Simulation summary

cubic HfV2O7 in Pa-3, germanium on the oxygen site (next to 2 V), 1 in 28; r2SCAN+D3(BJ)-ATM (remark: doubtful: differences from other cells or methods may come from unequal k-meshes, smearings or other settings); largest local spin magnetic moment μ_spin 0.500 μ_B
V4Mo5 in I4/mmm; PET-OMat-S (machine-learned potential); isotropic shear modulus μ (Hill approximation) 66.49 GPa; Hill-averaged Young's modulus 181.3 GPa; second-order elastic constant C11 365.0 GPa; second-order elastic constant C12 149.9 GPa; second-order elastic constant C13 147.9 GPa; second-order elastic constant C33 366.8 GPa
Ta4Nb5 in I4/mmm, (100) surface, 14.7 Å film; DFT (r2SCAN); mean NN distance 2.791 Å; film thickness t from the outermost nuclear positions 12.87 Å; shortest interatomic distance d_min 2.717 Å
MgRuIrSn in F-43m, (110) surface, 8.9 Å film; SG4 (remark: doubtful: it includes the strain energy of another functional's geometry); surface energy per unit area 1.99 J m⁻²
K5LiSb2 in R-3m; hybrid DFT (HSE06); theoretical Eg (direct) 1.239 eV
RuFeIr3, (001)-oriented film, about 10 Å thick (on the ordered crystal's own axes); PBEsol+DMFT; largest paramagnetic-state d-shell local moment at long times 1.109 μ_B; largest instantaneous d-electron local moment 2.148 μ_B; quasiparticle mass renormalisation 1.571
Sc2S3 in Fddd, (100) surface, 3.7 Å film; DFT (r2SCAN); theoretical band-gap energy 2.07 eV; vs experimental value: Sc2S3 (Fddd): optical gap = 2.53 eV (at an unstated temperature, by diffuse reflectance, on a powder)
Pt2In3 in P-3m1, iridium on the indium site (6-fold site), 1 in 18; OFR2; D(E) averaged from about 0.4 eV below to about 0.4 eV above EF 0.347 states/eV per atom